First-principles data

crystal & symmetry & case & method & result & lab value \\
\hline
NbW4CN4 & P3m1 & P substituting for N (site 3 of 4), 25% P & r²SCAN & lattice constant a 2.944 Å; lattice constant c 14.94 Å; mean distance from the doped site to its 6 nearest neighbours 2.471 Å; change in volume per atom 7.955 % & - \\
In6AlP7 (indium aluminum phosphide) & C2 & - & r²SCAN & lattice constant a 13.05 Å; lattice constant b 5.842 Å; lattice constant c 9.237 Å & - \\
h-gallium telluride & - & niobium dopant on a gallium site, 1 in every 16 substituted & r²SCAN+D3(BJ) & lattice constant a 4.079 Å; lattice constant c 17.00 Å; change in volume per atom 0.409 % & - \\
Na2ScCrSe4 (sodium scandium chromium selenide) & P2/m & cadmium dopant on a chromium site, 1 in every 4 substituted & r²SCAN & lattice constant a 6.653 Å; lattice constant b 3.867 Å; lattice constant c 7.290 Å; mean distance from the doped site to its 6 nearest neighbours 2.816 Å; change in volume per atom 1.928 % & - \\
ScCuOS & P4/nmm & - & PBEsol & lattice constant a 3.602 Å; lattice constant c 8.128 Å; density 4.931 g/cm³; mean distance to the nearest neighbour 2.218 Å; shortest distance between two atoms 2.071 Å & - \\
BiInS3 (bismuth indium sulfide) & Pnma & - & r²SCAN & lattice constant a 9.432 Å; lattice constant b 3.927 Å; lattice constant c 13.25 Å & BiInS3 (Pnma): a = 9.927, b = 3.889, c = 13.222 Å (film, 500 nm, X-ray diffraction, on the paper's own axes) \\
Ga6N3P2As & C222 & - & r²SCAN & lattice constant a 5.031 Å; lattice constant b 14.83 Å; lattice constant c 5.012 Å & - \\
ordered W0.25Mo0.75Se2 & P-6m2 & antimony dopant on a tungsten site, 1 in every 4 substituted & r²SCAN+D3(BJ) & lattice constant a 3.346 Å; lattice constant c 25.87 Å; mean distance from the doped site to its 6 nearest neighbours 2.655 Å; change in volume per atom 2.075 % & - \\
Y3Rh9Sn3Si2 (yttrium rhodium tin silicide) & P-62m & - & r²SCAN & lattice constant a 9.753 Å; lattice constant c 3.485 Å & - \\
delta-AuSn & P6_3/mmc & vanadium dopant on a gold site, 1 in every 16 substituted & r²SCAN & lattice constant a 4.345 Å; lattice constant c 5.588 Å; mean distance from the doped site to its 8 nearest neighbours 2.828 Å; change in volume per atom -0.681 % & - \\
Mg2Pt3Al & Cmmm & Li substituting for Mg (site 3 of 3), 1 in 12 & r²SCAN & lattice constant a 4.122 Å; lattice constant b 12.37 Å; lattice constant c 7.036 Å; mean distance from the doped site to its 12 nearest neighbours 2.809 Å; change in volume per atom -0.695 % & - \\
Cd4AsSe2I & I-42m & - & r²SCAN & lattice constant a 6.283 Å; lattice constant c 12.62 Å & - \\
Zr2PdAl3 intermetallic & P6_3/mmc & - & r²SCAN & lattice constant a 5.355 Å; lattice constant c 8.350 Å; density 5.923 g/cm³; mean distance to the nearest neighbour 2.750 Å; shortest distance between two atoms 2.613 Å & - \\
NbTe3 & Cmcm & - & r²SCAN+D3(BJ) & lattice constant a 3.626 Å; lattice constant b 13.42 Å; lattice constant c 8.696 Å; density 7.467 g/cm³; mean distance to the nearest neighbour 2.833 Å; mean spacing of the layers 6.710 Å & - \\
ordered Zr0.25Ti0.75Zn2 & P3m1 & cadmium dopant on a zinc site (site 1 of 4), 1 in every 24 substituted & r²SCAN & lattice constant a 5.093 Å; lattice constant c 8.249 Å; mean distance from the doped site to its 6 nearest neighbours 2.610 Å; change in volume per atom 1.342 % & - \\
Cs3As2Cl9 & P-3m1 & K substituting for Cs (site 2 of 2), 16.7% K & HSE06 & lattice constant a 7.563 Å; lattice constant c 9.051 Å; mean distance from the doped site to its 12 nearest neighbours 3.722 Å; change in volume per atom -1.302 % & - \\
Heusler Co2FeSi & - & lithium dopant on an iron site, 1 in every 8 substituted & r²SCAN & lattice constant a 5.574 Å; mean distance from the doped site to its 8 nearest neighbours 2.450 Å; change in volume per atom -1.287 % & - \\
SrCuGa2Al intermetallic & I-4m2 & silicon dopant on a gallium site, 1 in every 10 substituted & r²SCAN & lattice constant a 4.236 Å; lattice constant c 10.90 Å; mean distance from the doped site to its 5 nearest neighbours 2.503 Å; change in volume per atom -0.761 % & - \\
FrAg2CuSe2 (francium silver copper selenide) & C2/m & magnesium dopant on a silver site, 1 in every 8 substituted & r²SCAN & lattice constant a 9.497 Å; lattice constant b 5.978 Å; lattice constant c 7.196 Å; mean distance from the doped site to its 6 nearest neighbours 2.784 Å; change in volume per atom 1.122 % & - \\
ReOF2 & - & sheet & r²SCAN & lattice constant a 3.708 Å; lattice constant b 5.472 Å; height between the outermost atoms 4.576 Å & - \\
GaAl5N5P & R3 & oxygen dopant on a nitrogen site (site 2 of 3), 1 in every 10 substituted & r²SCAN & lattice constant a 5.594 Å; lattice constant c 16.20 Å; mean distance from the doped site to its 4 nearest neighbours 1.925 Å; change in volume per atom 2.283 % & - \\
TiB & Pnma & Ga substituting for B, 12.5% Ga & r²SCAN & lattice constant a 6.230 Å; lattice constant b 3.125 Å; lattice constant c 4.633 Å; mean distance from the doped site to its 2 nearest neighbours 2.090 Å; change in volume per atom 6.438 % & - \\
SrHg2In2 intermetallic & I4/mmm & - & r²SCAN & lattice constant a 4.593 Å; lattice constant c 12.94 Å; density 8.744 g/cm³; mean distance to the nearest neighbour 3.001 Å; shortest distance between two atoms 2.793 Å & - \\
Ba3Ga3Si2NbO14 & P321 & antimony dopant on a silicon site, 1 in every 4 substituted & r²SCAN & lattice constant a 8.618 Å; lattice constant c 5.228 Å; mean distance from the doped site to its 4 nearest neighbours 1.973 Å; change in volume per atom 2.444 % & - \\
Au12Ge (gold germanide) & Im-3 & copper dopant on a gold site, Cu doping level: 4.17% & r²SCAN & lattice constant a 7.719 Å; mean distance from the doped site to its 11 nearest neighbours 2.816 Å; change in volume per atom -1.133 % & - \\
ZrNbCGe & P-3m1 & - & r²SCAN & lattice constant a 3.298 Å; lattice constant c 13.10 Å & - \\
Sc2Ag3Ga2 intermetallic & C2/m & silicon dopant on a gallium site, 1 in every 8 substituted & r²SCAN & lattice constant a 4.081 Å; lattice constant b 19.04 Å; lattice constant c 3.259 Å; mean distance from the doped site to its 11 nearest neighbours 2.840 Å; change in volume per atom -0.413 % & - \\
ordered Zr0.75Ti0.25Se0.5Te1.5 & P2/m & - & r²SCAN+D3(BJ) & lattice constant a 9.424 Å; lattice constant b 3.879 Å; lattice constant c 9.474 Å; density 5.971 g/cm³; mean distance to the nearest neighbour 2.760 Å; β of the conventional cell 91.06 ° & - \\
strontium hydride iodide (SrHI) & P4/nmm & - & HSE06+D3 & lattice constant a 4.264 Å; lattice constant c 8.883 Å; density 4.433 g/cm³; mean distance to the nearest neighbour 2.797 Å; mean spacing of the layers 8.883 Å & a = 4.323 Å (powder, Guinier X-ray diffraction), density 4.43 g/cm³ (PbClF type, 298 K) \\
ordered NbWS2.5Se1.5 & P1 & tellurium dopant on a selenium site (site 3 of 3), 1 in every 6 substituted & r²SCAN+rVV10 & lattice constant a 3.317 Å; lattice constant b 5.747 Å; lattice constant c 13.06 Å; mean distance from the doped site to its 3 nearest neighbours 2.716 Å; change in volume per atom 1.516 % & - \\
TlCoF6 & R-3 & Pb substituting for Tl, 1 in 4 & r²SCAN & lattice constant a 5.130 Å; lattice constant c 14.28 Å; mean distance from the doped site to its 6 nearest neighbours 2.087 Å; change in volume per atom 0.995 % & - \\
red lead (Pb3O4) & Pbam & beryllium dopant on an oxygen site (3-fold site), 1 in every 16 substituted & HSE06 & lattice constant a 7.005 Å; lattice constant b 10.15 Å; lattice constant c 3.470 Å; mean distance from the doped site to its 3 nearest neighbours 2.614 Å; change in volume per atom 0.851 % & - \\